Computed values

We ran GGA-PBEsol on hexagonal ordered Sn0.5Si0.5O2 (P-6m2, No. 187) (at the lattice parameters of GeSiO4) (remark: doubtful) and found that its hole mass (harmonic mean over directions) is 6.429 m_e.

When tetragonal TiZrBa2O6 (P4/mmm, No. 123) (+3% [110] uniaxial strain, lateral dimensions fixed) is calculated with revTPSS, the mean electron mass is 0.71 m_e.

We ran MACE-MPA-0 (machine-learned potential) on cubic SnRuSr2O6 (Fm-3m, No. 225) and found that its energy of formation is -2.07 eV/atom.

We ran GGA-PBEsol on trigonal AlGa4InN6 (P3m1, No. 156) and found that its energy of formation is -0.61 eV/atom.

Experimentally, FeCo (Pm-3m) has a saturation moment per atom of 2.5 μB (0 K). When tetragonal FeCo (P4/nmm, No. 129) is calculated with GGA-PBE, the net moment is 1.97 μB/atom.

When orthorhombic NiPdSi2 (Pmc21, No. 26) is calculated with GGA-PBE, the density of states within about 0.2 eV of the Fermi level is 0.275 states/eV per atom.

Experiment gives unstrained SnMnCs2Te4 (Fddd) a volume of 41.67 Å³/atom (diffraction). When orthorhombic SnMnCs2Te4 (Fddd, No. 70) (uniaxial strain ∥ [010]: +3.6%) is calculated with MACE-MPA-0 (machine-learned potential), the volume is 45.2 Å³/atom.

When monoclinic SnPbK2O3 (C2, No. 5) (+2% (001) biaxial strain, out-of-plane dimension fixed) is calculated with PBE+D3(BJ), the energy relative to the unstrained cell is 2.945 meV/atom and the mean in-plane stress, positive in tension is 1.066 GPa.

When trigonal ordered Hg0.25Zn0.75Te (P3m1, No. 156) is calculated with GGA-PBEsol, the bulk modulus is 47 GPa.

We ran PBE+U on Mg7Gd6Cu16 (Fm-3m) and found that its largest spin moment on one atom is 7.000 μB.

When Ga7P5As2 (R3m) (-1.5% biaxial strain in the (10-10) plane) is calculated with revPBE+D3, the energy relative to the unstrained cell is 5.015 meV/atom and the mean in-plane stress, positive in tension is -2.496 GPa.

When NaSr2SiCl (P4mm) is calculated with GGA-PBEsol, the lowest optical phonon at the zone centre (negative if imaginary) is 14.61 cm⁻¹.